Crystal	Symmetry	Case	Method	Remark	Result	experiment
cubic Ce1 In1 Pd2	Fm-3m	-	optPBE-vdW	-	net magnetization 0.2 μB/atom	-
rock salt CdS	Fm-3m	+3.6% biaxial strain in the (111) plane	r2SCAN	-	calculated Eg 0.6 eV	unstrained CdS (phase not stated): band gap = 2.4 eV (direct, bulk)
monoclinic Co1 Mn2 Ni6	C2/m	-	SevenNet-0 (machine-learned potential)	-	ΔHf 0.0 eV per atom	-
monoclinic F4 Si1	C2/c	-	HSE06+D3	-	effective mass of electrons 0.64 m_e	-
chalcopyrite CdGeAs2	I-42d	+1.5% biaxial strain in the (110) plane	PBEsol	-	strain component in the direction normal to (110) -1.051 %	-
monoclinic Ca2 N3 Nb1	C2/c	-2% biaxial strain in the (010) plane	r2SCAN	-	hole effective mass mh* harmonically averaged over directions 1.715 m_e; strain-induced change in total energy 7.086 meV per atom; average in-plane stress (tensile positive) -3.404 GPa	-
Li2HfZr3N6	Cm	-	TM	-	calculated Eg 1.9 eV	-
tetragonal scheelite BiVO4	I41/a	-0.8% biaxial strain in the (001) plane	r²SCAN+SOC	-	volume per atom 13 Å3/atom	unstrained BiVO4 (Pbcn): volume = 13.44 Å³/atom (diffraction)
tetragonal In1 Pd7	I4/mmm	-3% uniaxial strain along [001]	MACE-MPA-0 (machine-learned potential)	-	strain-induced change in total energy 2.321 meV per atom; uniaxial stress σ (positive in tension) -1.415 GPa	-
rhombohedral Al1 B5 N4 P2	R3	-1% biaxial strain in the (0001) plane	AM05	-	effective mass of electrons 0.69 m_e	-
monoclinic C2H12B2N2	P21/c	-	DD-PBE0	-	calculated Eg 9.5 eV	-
rhombohedral ordered SnS0.2Te0.8	R-3m	+2% biaxial strain in the (10-10) plane	r2SCAN	-	cell length a 4.396 Å; c-axis lattice parameter 55.07 Å; calculated density 6.030 g/cc; mean nearest-neighbor separation 3.100 Å; minimum distance from S to its nearest neighbors 2.926 Å; maximum first-shell S–neighbour separation r_max 3.019 Å	-
MgAg2SiS2Se2	C2	-	MS0	doubtful	hole effective mass mh* harmonically averaged over directions 1.021 m_e	-
monoclinic Cd1 O6 Sr4 Zn1	C2/m	-	HSE06	-	calculated Eg 2.1 eV	-
tetragonal PbTiO3	P4mm	-	HSE06	-	calculated minimum direct band gap 3.960 eV; hole effective mass mh* harmonically averaged over directions 0.549 m_e	-
monoclinic Al3 S4	C2/m	-	MS0	-	volume per atom 18 Å3/atom	-